Computed values

| Formula | Symmetry | System | Method | Remark | Result | measured |
|---|---|---|---|---|---|---|
| monoclinic AlCdS$_2$Cl | P2/m | 4.5 GPa | PBEsol+D3(BJ) | - | hole effective mass (harmonic mean over directions) 0.994 mₑ | - |
| orthorhombic W$_3$Ta | Ama2 | - | MACE-MPA-0 (machine-learned potential) | - | formation energy from the elements 0.06 eV atom⁻¹ | - |
| trigonal PtVHfSe$_6$ | P3m1 | - | PBE+D3(BJ) | - | N(E) within ~0.2 eV of E$_F$ 0.327 states/eV per atom; spin polarisation in the vicinity of the Fermi level 65.13 %; largest on-site spin moment 1.397 μB | - |
| cubic TiSnSr$_2$O$_6$ | Fm-3m | - | PBEsol | - | average volume per atom 12.6 Å³/atom | - |
| NbErO₄ | I4̄m2 | biaxially strained by +1% in the (001) plane | PBEsol | - | calculated E$_{gap}$ 0.00 eV | - |
| CsSnI3 | Pm-3m | on the lattice of CsSnBr3 | r2SCAN | - | average distance from each atom to its closest neighbor 3.163 angstrom; mean distance between the iodine site and the 2 closest atoms 2.921 angstrom | - |
| cubic LiPF$_4$ | P-43m | - | PBEsol | - | calculated minimum direct band gap 3.444 eV | - |
| tetragonal Ge$_2$CO$_2$ | I-4m2 | -1.6% (001) biaxial strain | PBE+D3(BJ) | - | static ε$_r$ 8.7 | - |
| cubic AlScLa$_2$O$_6$ | Fm-3m | constrained to the La$_2$FeAlO$_6$ lattice | RPBE | - | calculated E$_{gap}$ 3.46 eV | - |
| HfTaCSi | R3m | +2.4% biaxial strain in the (0001) plane, other dimensions held | PET-MAD-S 1.6 (machine-learned potential) | - | elastic strain energy 18.94 meV/atom; mean in-plane stress σ$_∥$ (positive = tensile) 8.329 GPa | - |
| tetragonal SeO$_2$ | P4$_3$2$_1$2 | - | PBEsol | doubtful | average distance from each atom to its closest neighbor 1.701 angstrom | - |
| orthorhombic FeCsS$_2$ | Immm | -1.5% (001) biaxial strain | PBEsol | - | net spin moment 0.00 μ_B/atom | - |
| hexagonal AgK$_5$Se$_3$ | P-62m | - | PBE | doubtful | hole effective mass (harmonic mean over directions) 4.445 mₑ | - |
| orthorhombic Ni$_2$CuCa$_2$O$_5$ | Cmmm | - | PBE+U | - | lattice parameter along the a axis 3.880 angstrom; b 19.71 angstrom; c-axis length 3.220 angstrom | - |
| cubic PbTiO3 | Pm-3m | - | LDA | - | average volume per atom 11.7 Å³/atom | PbTiO3 (P4mm): volume = 12.62 Å³/atom (298 K, diffraction) |
| TaW5Mo2 | Pm | +2% biaxial strain in the (010) plane, other dimensions held | PBEsol | - | average distance from each atom to its closest neighbor 2.750 angstrom; distance from tungsten to the closest atom in its first coordination shell 2.744 angstrom; maximum first-shell W–neighbour separation r$_{max}$ 2.842 angstrom | - |
| trigonal ordered Cd$_{0.5}$Zn$_{0.5}$Te | P3m1 | - | PET-OMat-S (machine-learned potential) | without LO-TO splitting | highest optical phonon frequency at Γ 164 cm^-1 | - |
| NiSBr | - | 2D slab | MS2 | - | vacuum work function 5.13 eV | - |
| monoclinic NbAlO$_4$ | P2/c | - | WC | - | bulk modulus 208 GPa | - |
| GeP | - | sheet, +0.75% biaxial strain in its plane | LDA | - | elastic strain energy 1.094 meV/atom; mean normal membrane stress (tension positive) 0.743 N/m | - |
| HfWO5 | Cc | - | WC | doubtful: it includes the strain energy of another functional's geometry | formation energy from the elements -2.67 eV atom⁻¹ | - |
| tetragonal NbVLiO$_4$ | P4$_3$22 | - | r2SCAN | - | net spin moment 0.00 μ_B/atom | - |
| orthorhombic MoNb | Cmmm | - | PET-OMat-S (machine-learned potential) | - | average volume per atom 16.9 Å³/atom | - |
| orthorhombic NbTa$_2$VS$_8$ | Pmmm | - | LDA | - | net spin moment 0.04 μ_B/atom | - |
| hexagonal ZrSrSe$_3$ | P6$_3$/mmc | 1 GPa | RPBE | - | calculated E$_{gap}$ 0.00 eV | - |
| K2Hg3Ge2S8 | C2 | - | PET-OMat-S (machine-learned potential) | - | average volume per atom 28.0 Å³/atom | volume = 25.76 Å³/atom (293 K, diffraction) |
| trigonal AlSc$_2$Y$_3$N$_6$ | P3m1 | - | HSE06 | - | calculated minimum direct band gap 2.022 eV | - |
| orthorhombic OsVSr$_4$O$_8$ | Cmmm | - | PBE+U | - | average volume per atom 14.0 Å³/atom | - |
| CuPt-ordered InGaSb2 | R3m | - | PBEsol | - | average volume per atom 31.6 Å³/atom | - |
| rock salt HfN | - | - | PBEsol | - | D$_{calc}$ 14.12 g/cm3; average distance from each atom to its closest neighbor 2.245 angstrom; lattice parameter along the a axis 4.490 angstrom; mean distance between the hafnium site and the 6 closest atoms 2.245 angstrom | density = 13.8 g/cm³ (cubic, 298 K), a = 4.52 Å (fcc) |
| Bi$_2$Te$_2$S | - | 2D slab | PBE+D3 | - | calculated E$_{gap}$ 1.11 eV | - |
| trigonal Nb$_4$CNS$_2$ | P-3m1 | strained +2.4% in shear between [1-100] and [0001] | PBE | - | calculated E$_{gap}$ 0.00 eV | - |